DFT results

- orthorhombic Cd5S3Te2 (space group Imm2), +1.5% (010) biaxial strain: DFT (PBEsol) (remark: doubtful: two programs disagree under PBEsol) strain energy per atom 2.744 meV/atom
- HfO2 (space group Pbca): DFT (PBEsol) volume 13 A^3/atom [experiment: volume 11.04 Å³/atom (diffraction)]
- tetragonal Ir6InAl (space group P4/mmm): SG4 volume 15 A^3/atom
- trigonal CoPt2Cu2 (space group P-3m1), uniaxially strained by -2.4% along [0001]: OFR2 density of states N(E) averaged over approximately EF ± 0.2 eV 0.767 states/eV per atom, electron spin polarization in an energy window around EF -51.59 %, maximum local spin moment 1.880 Bohr magnetons
- tetragonal NbVF6 (space group I4/mmm), +2% equibiaxial strain in (110), other strain components zero: DFT (PBEsol) density of states N(E) averaged over approximately EF ± 0.4 eV 0.532 states/eV per atom, maximum local spin moment 2.292 Bohr magnetons, strain energy per atom 9.250 meV/atom, mean biaxial stress (tension positive) 4.702 GPa
- CdSe (space group P42/mnm), +3% biaxial strain in the (100) plane: DFT (PBEsol) volume 29 A^3/atom [experiment: unstrained CdSe (P63mc): volume 28.05 Å³/atom (diffraction)]
- tetragonal CuAl3P2Te2 (space group P-4m2): DFT (PBEsol) volume 23 A^3/atom
- trigonal Ir2CoPdSi2 (space group P3m1), -1% (0001) biaxial strain: PET-OMat-S (machine-learned potential) strain energy per atom 3.076 meV/atom, mean biaxial stress (tension positive) -3.642 GPa
- cubic TiWCo6 (space group Fm-3m): r2SCAN meta-GGA bulk modulus B0 273 GPa
- monoclinic Ca3Ag4In2 (space group C2/m): r2SCAN meta-GGA length of lattice vector a 11.29 Å, b-axis length 4.771 Å, c-axis lattice parameter 9.089 Å, crystallographic density Dx 5.854 g/cm³, mean nearest-neighbor separation 2.922 Å, interaxial angle β in the conventional cell 115.2 °
- tetragonal CuTlSe2 (space group P-4m2): DFT (PBEsol) volume 25 A^3/atom [experiment: CuTlSe2 (I-42d): volume 24.81 Å³/atom (diffraction)]
- CdBe7S5Se3 (space group P3m1): r2SCAN meta-GGA formation energy from the elements -1.0 eV/atom
- K2SnI6 (space group Fm-3m): r2SCAN+D3(BJ) calculated Eg (direct) 0.284 eV
- MnP-type MoAs, uniaxial [010] strain of +1.5%, laterally clamped: HSEsol density of states N(E) averaged over approximately EF ± 0.2 eV 0.349 states/eV per atom, strain energy per atom 3.130 meV/atom, uniaxial stress σ (positive in tension) 4.271 GPa
- tetragonal Pt3Ni4Cu (space group I4/mmm), at 15 GPa: DFT (PBEsol) ΔV/V -5.616 %
- rhombohedral ZrTeHI (space group R3m): rev-vdW-DF2 direction-averaged hole mass mh (harmonic mean) 0.638 mₑ, G_Hill 21.21 GPa, polycrystalline Young's modulus (Hill) 53.14 GPa, elastic constant C11 119.9 GPa, elastic constant C12 31.36 GPa